RbGdW2O8 (#15) / r2SCAN / calculated hydrostatic deformation potential of the lowest direct gap (dE/d ln V): 0.96 eV / log-log slope of magnetic moment versus volume: 0.01 / bulk modulus (K): 98.1 GPa
anglesite (PbSO4) (Pnma) / r2SCAN / calculated hydrostatic deformation potential of the lowest direct gap (dE/d ln V): -3.64 eV / bulk modulus (K): 53.4 GPa; vs measured: bulk modulus 59 GPa (synchrotron X-ray diffraction in a diamond anvil cell)